Crystal  Symmetry  System  Method  Remark  Result  experimental value
Hf2Ti2O  P4/mmm  -1% uniaxial strain along [110]  PBEsol+DMFT  -  largest persistent d-electron local moment in the paramagnet 0.137 Bohr magnetons; largest instantaneous d-electron local moment 1.600 Bohr magnetons; mass enhancement factor 1.131  -
CClF3  Cmc21  at 8 GPa  rVV10  -  atomic volume 11.7 A^3/atom  -
Sc2Rh2Zn  Immm, #71  -  HSE06  -  calculated Eg 0.00 eV  -
orthorhombic CsPbBr3  Pnma  +1.2% uniaxial strain along [100]  r2SCANh+SOC  -  calculated Eg 3.32 eV  -
HfZrIn  P4/nmm  -  MACE-MPA-0 (machine-learned potential)  -  atomic volume 23.3 A^3/atom  -
CsKAg2O4  C2, #5  -1% biaxial strain in the (001) plane  WC  -  calculated min. direct gap 1.463 eV  -
BaSiTeO6  P-6c2, #188  -  MACE-MPA-0 (machine-learned potential)  -  atomic volume 14.4 A^3/atom  -
CsN3  P4/mmm  -  SevenNet-l3i5+D3(BJ) (machine-learned potential)  -  arithmetic mean of the Voigt and Reuss shear moduli 5.90 GPa; Hill-averaged Young's modulus 15.89 GPa; elastic modulus C11 26.07 GPa; elastic modulus C12 5.98 GPa; elastic modulus C13 10.93 GPa; elastic modulus C33 61.90 GPa  -
Zr6AuP2  P-62m, #189  -  PBEsol  -  bulk modulus K 141 GPa  -
cadmium tetraphosphide (CdP4)  P21/c, #14  -  r²SCAN  -  heat of formation -0.14 eV/atom  -
GaPSiS  P3m1, #156  -  PET-OMat-S+D3(BJ) (machine-learned potential)  without LO-TO splitting  highest phonon wavenumber at q = 0 (without LO–TO splitting) 492 cm⁻¹  -
KNa3TiS4  P-43m, #215  -  HSE06  -  calculated min. direct gap 3.999 eV  -
Fe4As3PTe4  P1, #1  -  HSE06  -  ρ 7.921 g/cc; ⟨dNN⟩ 2.367 Å; unit cell dimension a 6.068 Å; b lattice parameter 6.115 Å; lattice constant c 6.132 Å; average distance from P to its 3 nearest neighbors 2.248 Å  -
Au2GeO3  Cc, #9  -  HSE06  -  calculated min. direct gap 1.740 eV  -
MgZn5CdS7  Cm, #8  -  HSE06  -  atomic volume 21.0 A^3/atom  -
Na6Al2AsP3  Cm, #8  -  HSEsol  doubtful: it includes the strain energy of another functional's geometry  Na3AlAs2–Na3AlP2 mixing energy (Ibam endmembers as reference) 0.787 meV/atom  -
Rh2PtCu3  Amm2, #38  -  SOGGA11  -  atomic volume 13.6 A^3/atom  -
NiCN2  R-3m  -3% biaxial strain in the (0001) plane  GAM  -  magnetization M 0.00 Bohr magnetons per atom  -
Ba2CdSeO6  Fm-3m, #225  -  HSE06  -  ρ 6.884 g/cc; ⟨dNN⟩ 2.069 Å; unit cell dimension a 8.155 Å; ⟨d⟩ from the Cd site to its 6 NNs 2.272 Å  -
Ca4SbAs  P4/mmm  -  PBEsol  -  heat of formation -0.88 eV/atom  -
Tl2SbBi  I-42d  -  PET-MAD-S 1.6 (machine-learned potential)  metallic, and in good metals electrons carry most of the heat; the lattice part leaves out scattering by electrons, so may be too high  lowest Γ-point phonon frequency excluding acoustic modes (imaginary reported as negative) 14.22 cm⁻¹; directionally averaged lattice thermal conductivity κL at 300 K 0.785 W/(m·K); 300 K lattice thermal conductivity (LTC) transverse to the c axis 0.824 W/(m·K); c-axis component of the lattice thermal conductivity tensor at 300 K 0.707 W/(m·K); directionally averaged lattice thermal conductivity at 300 K without isotope scattering 0.785 W/(m·K)  -
Lu2ZrIn  P4/mmm, #123  -  HSE06  -  atomic volume 25.9 A^3/atom  -
ZrTa5Pd2Zn4  I4/mmm  -  r²SCAN  -  ρ 12.33 g/cc; ⟨dNN⟩ 2.729 Å; unit cell dimension a 4.864 Å; lattice constant c 16.74 Å; average distance from Zr to its 8 nearest neighbors 2.842 Å; average distance from Ta to its 8 nearest neighbors 2.776 Å  -
SrCd2P2  P-3m1  on the lattice of CaCd2P2  LDA  -  calculated Eg 0.78 eV  SrCd2P2 (P-3m1): band gap = 1.29 eV (a direct gap, at 298 K, by photoluminescence, on a powder)
TaCrSiC3  P3m1, #156  on the lattice of TaMoSiC3  PET-OMat-S (machine-learned potential)  without LO-TO splitting  highest phonon wavenumber at q = 0 (without LO–TO splitting) 699 cm⁻¹  -
Be3ZnS2Se2  R3m  -  HSE06  -  calculated min. direct gap 3.842 eV  -
Sr2Ag  Pnnm, #58  at 4 GPa  PBEsol  -  atomic volume 35.3 A^3/atom  -
Cs2Hg2Br2ICl3  Pm, #6  -  PBEsol+D3  doubtful  hole effective mass (harmonic mean over directions) 1.607 m₀  -
CsCl-type ruthenium monosilicide  Pm-3m, #221  -  PBEsol  -  atomic volume 12.3 A^3/atom  -
Sr2Ag2Al  Immm, #71  -  PBEsol  -  heat of formation -0.28 eV/atom  -
Pd5Ag2Cu  I4/mmm  -  BEEF-vdW  -  atomic volume 16.0 A^3/atom  -
Heusler MgPd2Sb  -  -  HSE06  -  calculated Eg 0.00 eV  -